Calculated properties

monoclinic benzene (C6H6) (P21/c), at 1 GPa | HSE06+D3 | unit-cell parameter a 5.472 Å | lattice parameter b 5.418 Å | c 7.563 Å | density 1.234 g/cm^3 | average nearest-neighbor distance 1.082 Å | minimum first-shell coordination distance d_min of H 1.082 Å
monoclinic Pb₄Sn₃S₂Te₅ (Cm, No. 8) | GGA-PBEsol | unit-cell parameter a 19.21 Å | lattice parameter b 4.403 Å | c 10.78 Å | density 7.425 g/cm^3 | average nearest-neighbor distance 2.997 Å | β (conventional cell) 112.2 deg
trigonal CsRbPtC₂ (P3m1, No. 156) | HSE | unit-cell parameter a 5.585 Å | c 5.221 Å | density 5.150 g/cm^3 | average nearest-neighbor distance 2.208 Å
Ge8SiC7 (P3m1), at 0.5 GPa | r2SCAN+rVV10 | unit-cell parameter a 2.916 Å | c 29.35 Å | density 5.324 g/cm^3 | average nearest-neighbor distance 1.890 Å | minimum first-shell coordination distance d_min of Si 1.831 Å | maximum distance from Si to its first-shell neighbors 1.831 Å
hexagonal NbMoSeTe₃ (P-6m2, No. 187) | r2SCAN+rVV10 | unit-cell parameter a 3.560 Å | c 27.48 Å | density 7.166 g/cm^3 | average nearest-neighbor distance 2.713 Å
hexagonal krypton (P6₃/mmc, No. 194) | HSE06+D3 | unit-cell parameter a 4.284 Å | c 6.998 Å | density 2.502 g/cm^3 | average nearest-neighbor distance 4.284 Å | minimum first-shell coordination distance d_min of Kr 4.284 Å | maximum distance from Kr to its first-shell neighbors 4.285 Å; vs experiment: Kr (P63/mmc): a = 4 Å (film, 26 K); Kr (fcc, Fm-3m): density 3.09 g/cm³
triclinic C₁₀H₈BCl₂N₂ (P-1, No. 2), P = 4 GPa | HSE06+D3 | unit-cell parameter a 6.400 Å | lattice parameter b 8.273 Å | c 8.792 Å | density 1.853 g/cm^3 | average nearest-neighbor distance 1.213 Å | minimum first-shell coordination distance d_min of N 1.342 Å; vs experiment: C10H8BCl2N2 (P-1): a = 6.899, b = 8.749, c = 9.278 Å (100 K, X-ray diffraction, on the paper's own axes)
trigonal InGa₅P₂Sb₄ (P3m1, No. 156) | r²SCAN | unit-cell parameter a 4.212 Å | c 20.99 Å | density 5.212 g/cm^3 | average nearest-neighbor distance 2.540 Å | minimum first-shell coordination distance d_min of P 2.372 Å | maximum distance from P to its first-shell neighbors 2.528 Å